AlB2-type hafnium diboride in P6/mmm, no. 191, +1% uniaxial strain along [1-100]; PET-OMAD-S (machine-learned potential); lowest optical phonon at the zone centre (negative if imaginary) 412.4 cm⁻¹
MnPdCuGe₂ in I4̄m2, no. 119; SevenNet-l3i5 (machine-learned potential) (remark: without LO-TO splitting); highest zone-center phonon 327 cm-1
V₂Fe in Fmmm, no. 69; PET-OMat-S (machine-learned potential); lowest optical phonon at the zone centre (negative if imaginary) 150.0 cm⁻¹
MgBeGe₂As₄ in I4̄, no. 82; GGA-PBEsol; volume 22 Å³/atom
HfSn₂Se₆ in C2/m, no. 12; vdW-DF2; density of states within about 0.2 eV of the Fermi level 0.253 states/eV per atom
CsLuSTe in R3m, no. 160, on the lattice of CsLaSTe; GGA-PBEsol (remark: without LO-TO splitting); highest zone-center phonon 184 cm-1
La₃LuS₄F₄ in Imm2, no. 44; LDA (remark: doubtful: it includes the strain energy of another functional's geometry); formation energy -3.2 eV/atom
In₂Ga₂Al₃As₇ in R3m, no. 160; r²SCAN; calculated band gap 0.7 eV
MgHgS2 in R-3m, +1% biaxial strain in the (0001) plane, other dimensions held; GGA-PBEsol; energy relative to the unstrained cell 1.174 meV/atom; mean in-plane stress, positive in tension 0.772 GPa
PtSeSO8 in Cm, -1.6% biaxial strain in the (010) plane; rVV10; lowest optical phonon at the zone centre (negative if imaginary) 67.66 cm⁻¹
hexagonal diamond silicon in P6₃/mmc, no. 194, +2% biaxial strain in the (11-20) plane; QSGW; calculated band gap 0.9 eV [lab value: unstrained Si (4-layer polytype, P63/mmc): band gap = 1.2 eV (optical transmission)]
aluminum phosphide in Cmc2₁, no. 36; PET-OMAD-S (machine-learned potential); volume 20 Å³/atom
CsCl2 in I4/mmm, -1.5% uniaxial strain along [100]; r²SCANh; calculated band gap 3.3 eV
ScCo₄Au in F4̄3m, no. 216; SevenNet-0 (machine-learned potential); volume 14 Å³/atom
KNaSnPbBr₆ in R3, no. 146; TASK; hole mass (harmonic mean over directions) 0.549 m_e
FeNi₂Te₄ in C2/m, no. 12; SevenNet-0 (machine-learned potential); volume 20 Å³/atom